DFT results

DFT-PBEsol run on Sc₂RuZn₂ (space group No. 139), (110) face, thickness t = 4.5 Å finished: calculated band gap = 0.00 eV
r2SCAN+rVV10 run on W4Se2STe5 (space group Cm) finished: density = 9.095 g/cm³, mean distance to the nearest neighbour = 2.582 Å, lattice constant a = 28.48 Å, lattice constant b = 3.436 Å, lattice constant c = 5.943 Å, β of the conventional cell = 101.0 °
HSE06+D3(BJ) run on W2MoS4Se2 (space group P-6m2), Cr substituting for Mo, 1 in 4 (remark: doubtful: it includes the strain energy of another functional's geometry) finished: substitution energy = 1.72 eV
DFT-PBEsol run on SrCaSn (space group No. 62) finished: volume = 33.8 Å³/atom; vs experiment: volume 35.12 Å³/atom (diffraction)
HSEsol+SOC run on LuYO4 (space group Cm), (010) surface, 7.3 Å film finished: ionization energy = 5.15 eV
DFT-PBEsol run on TiTa5Nb2 (space group I4/mmm), neutral Nb-on-Ta antisite (next to 8 Ta), 32-atom cell, from the pure elements finished: defect formation energy = -0.04 eV
DFT-HSE06 run on PdSi2P3 (space group Imm2), As substituting for P (next to 2 Pd and 2 Si), 1 in 15 finished: density of states within about 0.4 eV of the Fermi level = 0.095 states/eV per atom
DFT-HSE06 run on NbW₃Mo (space group No. 42) finished: calculated band gap = 0.00 eV